At the r2SCAN+D3(BJ) level, orthorhombic Ba4SiGeO8 (Pmn2_1, No. 31) (at a pressure of 16 GPa) shows a calculated direct band gap of 5.790 eV.

At the RS-DDH level, tetragonal Rb2SnCl4Br2 (I4/mmm, No. 139) shows a calculated direct band gap of 4.584 eV.

At the DFT-HSE06 level, Ag3VSe4 (P-43m) shows a calculated direct band gap of 1.794 eV.

At the DD-RSH-CAM+SOC level, orthorhombic Sn2GeSiO8 (Cmmm, No. 65) shows a calculated direct band gap of 5.051 eV.

According to evGW@r2SCAN, orthorhombic CsH2I (Pmmn, No. 59) (biaxially strained by +2.4% in the (001) plane, cell otherwise fixed) has a calculated direct band gap of 7.937 eV.

According to DFT-PBEsol, trigonal GaBNP (P3m1, No. 156) (at a pressure of 6 GPa) has a calculated direct band gap of 0.568 eV.

At the DFT-HSE06 level, trigonal RbKCsRhH6 (P3m1, No. 156) shows a calculated direct band gap of 2.988 eV.

According to HSEsol, orthorhombic Al3BSb4 (Amm2, No. 38) has a calculated direct band gap of 0.371 eV.

According to DFT-PBEsol, chalcopyrite CuBSe2 (I-42d) (-3% uniaxial strain along [001]) has a calculated direct band gap of 1.147 eV.

According to DFT-HSE06, rhombohedral Na2SnTeO6 (R3, No. 146) (+2% [0001] uniaxial strain) has a calculated direct band gap of 4.521 eV.

According to HSE12, In3Ga3AlSb7 (R3m) has a calculated direct band gap of 0.573 eV.

According to DFT-HSE06, trigonal MgHg2ZnTe4 (P3m1, No. 156) (+3.38% [11-20]/[0001] shear strain) has a calculated direct band gap of 0.851 eV, a strain energy per atom of 1.609 meV atom⁻¹ and a τ_shear of 0.455 GPa.

According to DFT-r2SCAN, monoclinic SnPbMg2SeTe3 (Pm, No. 6) has a calculated direct band gap of 1.356 eV.

At the DFT-HSE06 level, Li2SiS3 (Cmc21) (at 2 GPa) shows a calculated direct band gap of 4.380 eV.

At the BEEF-vdW level, Na2BaO2 (P-3m1) shows a calculated direct band gap of 2.885 eV.

At the DFT-HSE06 level, monoclinic Sn3S2BrCl (Cm, No. 8) shows a calculated direct band gap of 1.152 eV.

According to evGW@r2SCAN, monoclinic SrMg3SnN4 (Cm, No. 8) (+0.75% equibiaxial strain in (001)) has a calculated direct band gap of 2.561 eV.

According to TASK, triclinic AlIn3N2PAs (P1, No. 1) has a calculated direct band gap of 1.142 eV.

According to PBEsol+D3(BJ), monoclinic PNO2F6 (C2/m, No. 12) (at a pressure of 2 GPa) has a calculated direct band gap of 3.195 eV.

According to DFT-HSE06, Ni2In-type barium fluoride has a calculated direct band gap of 8.171 eV. When BaF2 (Fm-3m) is measured, the smallest direct gap is 11.0 eV (far-UV reflectance).

According to DFT-r2SCAN, monoclinic InAl4As2Sb3 (Cm, No. 8) (+2% strain along the [010] axis, no transverse cell relaxation) has a calculated direct band gap of 1.274 eV.

According to DD-RSH-CAM, RhAlBr6 (C2) (on the lattice of RhAlCl6) has a calculated direct band gap of 3.801 eV.

At the DFT-HSE06 level, SrCO3 (R3m) (+2% uniaxial strain along [1-100]) shows a calculated direct band gap of 6.486 eV, a strain energy per atom of 1.820 meV atom⁻¹ and a uniaxial stress (tension positive) of 2.210 GPa.

According to HSEsol, tetragonal Ca3SnSe4 (P4/mmm, No. 123) (biaxially strained by -2.4% in the (001) plane, cell otherwise fixed) has a calculated direct band gap of 0.348 eV.

According to DFT-r2SCAN, tetragonal Ca2MgF6 (I4/mmm, No. 139) has a calculated direct band gap of 7.517 eV.

According to DD-PBE0, orthorhombic MgLa2O4 (Cmce, No. 64) has a calculated direct band gap of 5.375 eV.

At the HSE03+SOC level, tetragonal Li2AgAsS4 (I-42m, No. 121) shows a calculated direct band gap of 2.729 eV.

At the DFT-r2SCAN level, Al4PAs2Sb (I-42m) shows a calculated direct band gap of 1.520 eV.

According to DFT-PBEsol, tetragonal SrInAlTe4 (P4/nbm, No. 125) (at the lattice parameters of BaInAlTe4) has a calculated direct band gap of 0.852 eV.

At the LAK level, Ba4Hf3SnO12 (P4/mmm) shows a calculated direct band gap of 3.851 eV.

At the DFT-HSE06 level, tetragonal AgCuZnSiSe4 (I-4, No. 82) (biaxially strained by +1% in the (100) plane, cell otherwise fixed) shows a calculated direct band gap of 1.380 eV, a strain energy per atom of 1.855 meV atom⁻¹ and an average of the two in-plane principal stresses (tension taken as positive) of 1.253 GPa.

At the DFT-HSE06 level, hexagonal cadmium sulphide (P6_3mc, No. 186) (at a pressure of 3 GPa) shows a calculated direct band gap of 2.318 eV. In experiments on CdS (sphalerite, F-43m) at ambient pressure, the band gap is 2.42 eV (298 K).